compound; space group; system; method; remark; result; experiment
KPdIn; F-43m; at 3 GPa; PBE+rVV10L; -; N(E) within ~0.2 eV of E_F 0.512 states/eV per atom; -
Sn4SeTe3; R-3m; -; LAK; doubtful: it includes the strain energy of another functional's geometry; enthalpy of formation -0.10 eV atom⁻¹; -
MoSeTe; R3m; -; r2SCAN+rVV10; -; "elastic stiffness constant C33 43.34 GPa; elastic stiffness constant C44 14.60 GPa; Voigt-Reuss-Hill Poisson ratio ν_VRH 0.231"; -
W4SSe7; P3m1; +1.6% biaxial strain in the (0001) plane; DFT (LDA); -; hole eff. mass (directional harmonic avg.) 0.943 m_e; -
ZrTiSi4; F222; +2.4% biaxial strain in the (001) plane, other dimensions held; DFT (LDA); -; "N(E) within ~0.2 eV of E_F 0.360 states/eV per atom; avg. in-plane stress (+ = tension) 7.363 GPa"; -
ordered Sn0.5Si0.5O2; Pc; -2% biaxial strain in the (001) plane; DFT-r2SCAN; -; electron effective mass m* 0.59 m_e; -
KSrCO3F; P-6m2; +2% biaxial strain in the (0001) plane, other dimensions held; HSE06@PBE; -; calculated band-gap energy 5.72 eV; unstrained KSrCO3F (P-6m2): optical gap 6.36 eV (single crystal, UV transmission cut-off wavelength)
ordered Sn0.5Ge0.5; Pmma; +1.6% uniaxial strain along [100]; DFT-PBEsol; -; "longest Sn–neighbour distance in the first coordination sphere 2.785 angstrom; mean transverse strain ε_trans -0.417 %"; -
Al2TeSe; Cm; -; PBE+D3(BJ); -; hole eff. mass (directional harmonic avg.) 0.395 m_e; -
SnGeSb4Se8; Cm; +1.5% biaxial strain in the (010) plane; DFT-PBEsol; -; "longest Sb–neighbour distance in the first coordination sphere 3.298 angstrom; out-of-plane strain ε_⊥ for the (010) orientation -0.244 %"; -
In2GaAlO6; P-6m2; +3.6% biaxial strain in the (0001) plane; PBE0@PBE; -; calculated direct gap E_g,dir 4.209 eV; -
zinc(II) chloride (ZnCl2); -; 2D sheet, on the lattice of NiCl2; DFT-PBEsol; -; "average nearest-neighbor distance 2.422 angstrom; vertical height h between the lowest and highest atoms 2.809 angstrom; average Zn-site bond length (6 nearest neighbors) 2.422 angstrom"; -